Compound & Symmetry & System & measured & Method & Remark & Volume [Å³ per atom] \\
\hline
tetragonal Mg3Sb2As2P2 & P-42m, No. 111 & 2 + 2 superlattice & - & DFT (r2SCAN) & - & 26.7 \\
tetragonal PtNiFe6 & P4/mmm, No. 123 & 2 + 2 superlattice & - & PET-OMat-S (machine-learned potential) & doubtful: it relaxed to a cell whose proportions differ from the given one's by over 8% & 12.3 \\
tetragonal Cu2AgPt & P4/mmm, No. 123 & - & - & DFT-PBEsol & - & 13.5 \\
cubic CoMoTa2 & Fm-3m, No. 225 & - & - & EAM (force field) & - & 15.8 \\
hexagonal YGe2 & P6/mmm, No. 191 & - & - & PET-OMat-S (machine-learned potential) & - & 21.9 \\
tetragonal WSi2 & I4/mmm & - & volume = 13.48 Å³/atom (diffraction) & DFT (LDA) & - & 13.1 \\
rhombohedral ordered Na0.5Li0.5NbO3 & R3, No. 146 & 2 + 2 superlattice & - & DFT-PBE & - & 11.7 \\
LiMg & P-3m1 & 4 + 4 superlattice & - & PET-OMAD-S (machine-learned potential) & - & 21.4 \\
PdAu & P-6m2 & - & - & EAM (force field) & - & 15.9 \\
Zr2SSeTe2 & P3m1 & - & - & PBE+D3(BJ) & - & 25.9 \\
orthorhombic Rh2Pt3CoFe2 & Pmm2, No. 25 & - & - & DFT-PBE & - & 13.9 \\
hexagonal Ag2Th & P6/mmm, No. 191 & - & volume = 22.65 Å³/atom (diffraction) & DFT (r2SCAN) & - & 22.9 \\
trigonal ZrHfCN & P3m1, No. 156 & 3 + 3 superlattice & - & MACE-MPA-0 (machine-learned potential) & - & 12.5 \\
TiWO4 & Cmmm & 1 + 1 superlattice & - & SevenNet-0 (machine-learned potential) & doubtful: it relaxed to a cell whose proportions differ from the given one's by over 8% & 11.6 \\
hexagonal gadolinium oxide & - & - & Gd2O3 (Ia-3): volume = 15.70 Å³/atom (diffraction) & MACE-MPA-0 (machine-learned potential) & - & 14.4 \\
tetragonal ordered Sr0.5Ba0.5HfO3 & P4/mmm, No. 123 & - & - & MACE-MPA-0 (machine-learned potential) & - & 14.5 \\